Simulation summary

Within PBEsol, CsScSe2 in No. 71 (under an applied pressure of 8 GPa) is found to have a theoretical band gap of 0.9 eV.
As measured, LiI (Fm-3m) has a band gap of 5.9 eV. lithium iodide (LiI) in No. 194 was studied in rev-vdW-DF2, where its theoretical band gap equals 4.4 eV.
ZnCd5S2Te4 in No. 156 was studied in HSE06, where its theoretical band gap equals 1.1 eV.
SrRuCoO6 in No. 149 was studied in PBEsol, where its theoretical band gap equals 0.0 eV.
MgCd2SnO4 in No. 44 (under an applied pressure of 15 GPa) was studied in HSE06, where its theoretical band gap equals 0.0 eV.
Sn3Si2GeN8 in No. 8 (under an applied pressure of 10 GPa) was studied in GW (G₀W₀@PBEsol), where its theoretical band gap equals 2.5 eV.
Within HSE06, NiSnSe3 in No. 12 is found to have a theoretical band gap of 1.5 eV.
Within PBEsol, HgCdZn2TeSe3 in No. 6 is found to have a theoretical band gap of 0.0 eV.
Within HSE06+D3, C10H10O4S2 in No. 2 (under an applied pressure of 2 GPa) is found to have a theoretical band gap of 3.7 eV.
nickel digermanide (NiGe2) in No. 12 (+3% [100] uniaxial strain, lateral dimensions fixed) was studied in PBEsol+DMFT, where its theoretical band gap equals 0.0 eV.
Within HSE06, LiTiSe2 in No. 164 (under an applied pressure of 4 GPa) is found to have a theoretical band gap of 0.0 eV.
Within r²SCAN, TiNb11 in No. 71 is found to have a theoretical band gap of 0.0 eV.
FePdAs in No. 129 was studied in HSE06, where its theoretical band gap equals 0.0 eV.
Within r2SCAN+SOC, Pt6Ag2Zn in Fmmm (+1.2% biaxial strain in the (001) plane) is found to have a theoretical band gap of 0.0 eV.
Experimentally, Y2O3 (bixbyite, Ia-3) has a band gap of 5.5 eV. Within AK13, Gd2S3-type Y2O3 in Pnma is found to have a theoretical band gap of 3.8 eV.
When PtS (P42/mmc) is measured, the optical gap is 0.8 eV (298 K). platinum monosulfide (PtS) in No. 131 was studied in HSE06, where its theoretical band gap equals 1.7 eV.
Within HSE06, MgAl2B6 in No. 191 is found to have a theoretical band gap of 0.0 eV.
Within PBEsol, cubic SrNbO3 (under an applied pressure of 5 GPa) is found to have a theoretical band gap of 0.0 eV.
Within N12-SX, SnPSe in No. 52 (biaxially strained by -3% in the (001) plane, cell otherwise fixed) is found to have a theoretical band gap of 2.0 eV.
Cu5Al6 in No. 71 was studied in r²SCAN, where its theoretical band gap equals 0.0 eV.
Within HSE06+D3(BJ), VMoS2Te2 in No. 160 is found to have a theoretical band gap of 0.0 eV.
Within SCAN, NbCu3 in No. 225 is found to have a theoretical band gap of 0.0 eV.
Within MGGAC, PbB2Te4 in No. 97 is found to have a theoretical band gap of 1.2 eV.
BaAgBi in No. 194 (biaxially strained by +1.5% in the (11-20) plane) was studied in PBE0 (remark: doubtful: the k-points may have missed a band edge, or a crossing of bands), where its theoretical band gap equals 0.6 eV.